Simulation summary

PBEsol run on CoCuSi₄ (space group R3̄m, rhombohedral), P = 4 GPa finished: lattice parameter a = 3.823 Å, unit cell dimension c = 18.65 Å, calculated density = 4.958 g/cm3, average nearest-neighbor distance ⟨dNN⟩ = 2.294 Å, shortest Co–neighbor distance in the first coordination shell = 2.257 Å, longest Co–neighbour distance in the first coordination sphere = 2.312 Å
PBEsol run on AuCo₂FeNi₄ (space group Pmm2, orthorhombic), -2% biaxial strain parallel to (100) finished: lattice parameter a = 3.663 Å, unit-cell parameter b = 3.528 Å, unit cell dimension c = 6.887 Å, calculated density = 11.29 g/cm3, average nearest-neighbor distance ⟨dNN⟩ = 2.428 Å, shortest Ni–neighbor distance in the first coordination shell = 2.401 Å
PBE run on HfZrIn (space group Ima2) (remark: doubtful: it includes the strain energy of another functional's geometry) finished: E_form = 0.0 eV/atom
PBEsol run on KNi₂Se₂ (space group I4/mmm, tetragonal), +0.8% biaxial strain parallel to (001) finished: mean atomic volume = 19 Å^3/atom [measured: unstrained KNi2Se2 (I4/mmm): volume = 20.49 Å³/atom (300 K, diffraction)]